First-principles data

HSE06 run on In4P3As [P-4m2], neutral P vacancy defect (site 1 of 2), 32 atoms/cell finished: theoretical widest gap near the Fermi level = 0.661 eV, theoretical gap between filled and empty levels = 0.000 eV
r2SCAN0 run on stannite Cu2ZnGeS4 [I-42m], Co substituting for Ge, 1 in 4 (remark: doubtful) finished: theoretical widest gap near the Fermi level = 1.696 eV, net spin moment of the cell = 3 μB [expt.: undoped Cu2ZnGeS4 (stannite, I-42m): band gap 2.25 eV (300 K, direct)]
HSE06 run on CsYZnSe3 [Cmcm] finished: theoretical widest gap near the Fermi level = 3.111 eV, theoretical gap between filled and empty levels = 3.111 eV [expt.: band gap 2.29 eV ((001) face, optical)]
WC run on Al2CO [P-4m2], neutral O vacancy, 32-atom cell finished: theoretical widest gap near the Fermi level = 0.995 eV, theoretical gap between filled and empty levels = 0.995 eV
DD-r2SCANH run on BaCuAs [P213] finished: theoretical widest gap near the Fermi level = 1.368 eV, theoretical gap between filled and empty levels = 1.368 eV
HISS run on InGa3Se4, neutral Se vacancy defect (site 2 of 4) in a sheet, 32 atoms/cell finished: theoretical widest gap near the Fermi level = 1.635 eV, theoretical gap between filled and empty levels = 1.635 eV
HSE06 run on MgInCl3 [Pm-3m], neutral Cl-on-In antisite defect, 40 atoms/cell (remark: doubtful: the cell's symmetry or starting geometry may have kept it from a lower structure) finished: theoretical widest gap near the Fermi level = 3.334 eV, theoretical gap between filled and empty levels = 0.000 eV, net spin moment of the cell = 1.999 μB, largest spin moment on one atom = 0.676 μB
HSE06 run on Al7P5As2 [R3m], neutral O interstitial, 56-atom cell finished: theoretical widest gap near the Fermi level = 1.838 eV, theoretical gap between filled and empty levels = 1.838 eV
r2SCAN run on BaSrSe2O8 [R-3], N-for-O substitution (4-fold site), with 3.12% nitrogen finished: theoretical widest gap near the Fermi level = 2.069 eV, theoretical gap between filled and empty levels = 1.708 eV
HSE06 run on ZnTiF6 [R-3] finished: theoretical widest gap near the Fermi level = 6.846 eV, theoretical gap between filled and empty levels = 6.846 eV
HSE06 run on Cs2NaFeBr6 [I4/mmm] (remark: not the ground state) finished: theoretical widest gap near the Fermi level = 2.176 eV, theoretical gap between filled and empty levels = 2.176 eV, largest spin moment on one atom = 4.036 μB
TPSS run on tetragonal BaWO4 finished: theoretical widest gap near the Fermi level = 4.844 eV, theoretical gap between filled and empty levels = 4.844 eV
r2SCAN run on TaV2MoO6 [P1], F-for-O substitution (site 2 of 2), 1 in every 18 substituted (remark: doubtful) finished: theoretical widest gap near the Fermi level = 0.448 eV, theoretical gap between filled and empty levels = 0.448 eV
r2SCAN run on 21R-SiC [R3m], Cd-for-Si substitution (site 3 of 7), with 14.3% cadmium finished: theoretical widest gap near the Fermi level = 0.405 eV, theoretical gap between filled and empty levels = 0.000 eV [expt.: undoped SiC (21R, R3m): band gap 2.86 eV (4.2 K, indirect, exciton gap (exciton binding energy not added))]
TASK run on PbZn3S4 [P-43m], Sb substituting for Pb, 1 in 4 finished: theoretical widest gap near the Fermi level = 1.988 eV, theoretical gap between filled and empty levels = 0.000 eV
r2SCAN run on MgZn7SSe7 [Cm], neutral interstitial S, 32 atoms/cell finished: theoretical widest gap near the Fermi level = 1.827 eV, theoretical gap between filled and empty levels = 1.827 eV